Calculated properties

With DFT (r2SCAN), we obtain for Pt4Cu3Sb (I4/mmm) a theoretical density of 15.64 g cm⁻³, a decomposition energy ΔE_d (compound minus competing phases) of 23 meV atom⁻¹, a cohesive energy per atom of 4.84 eV atom⁻¹ and a DOS at the Fermi level of 0.31 per eV per atom.

With DFT (r2SCAN), we obtain for a (10-10)-oriented Ru3Al2Ge surface (P-3m1) a surface energy per unit area of 2.46 J/m².

Calculations on NaAuTe (P63/mmc) with DFT (r2SCAN) yield a theoretical density of 7.22 g cm⁻³, a decomposition energy ΔE_d (compound minus competing phases) of 17 meV atom⁻¹, a cohesive energy per atom of 2.87 eV atom⁻¹ and a DOS at the Fermi level of 0.03 per eV per atom.

Calculations on In3AsSe6 (Pm) with DD-RSH-CAM with spin-orbit coupling yield a theoretical electronic band gap of 0.82 eV.

With DFT (PBEsol), we obtain for a (201)-oriented YRhO3 surface (Pnma) a surface energy per unit area of 1.74 J/m².

Calculations on α-rubidium azide (I4/mcm) with HSEsol yield a magnetization M of 0.00 μB/atom.

With DFT (r2SCAN), we obtain for Ba2TmBiO6 (R-3) a formation energy from the elements of -2.72 eV atom⁻¹.

Calculations on Ni5Ga6 (P-3m1) with DFT (r2SCAN) yield a magnetization M of 0.00 μB/atom.

With a search for surface states (r²SCAN), we obtain for cubic spinel zinc indate a theoretical extent of unoccupied surface states into the band gap of 0.00 eV, a theoretical extent of occupied surface states into the band gap of 0.30 eV and a theoretical combined extension of occupied and unoccupied surface states into the gap of 0.30 eV.

With DFT (r2SCAN), we obtain for the (110) surface of MoIr3 (Pm-3m) a surface energy per unit area of 2.97 J/m².

With DFT (r2SCAN), we obtain for SrOs2B2 (I4/mmm) an E_form of the lowest-energy stoichiometric antisite pair of 3.55 eV.

Calculations on ZnAl2O4 spinel (Fd-3m) with r²SCAN, averaged at 300 K, over all directions yield a ⟨m_h*⟩ of 1.83 m_0.

With DFT (r2SCAN), we obtain for ThHg2 (P63/mmc) a compression modulus of 88 GPa.

With hybrid DFT (HSE06), we obtain for indium(III) hydroxide (R-3) a theoretical lowest direct bandgap of 4.75 eV and a theoretical band-gap energy (incl. SOC) of 4.63 eV. Experiment gives In(OH)3 (Im-3) a band gap of 5.15 eV. Experiment gives In(OH)3 (cubic, Im-3) a band gap of 4.99 eV (powder, UV-vis diffuse reflectance).

Calculations on a missing Ga atom in ordered Ga0.875Al0.125P (F-43m) with the study of a defect (r²SCAN, against HSE06's band edges) yield a ΔE_f of the defect at midgap under optimal growth conditions for its formation of 3.03 eV.

With r²SCAN+U, we obtain for LiNiNbO4 (P4322) a compression modulus of 110 GPa.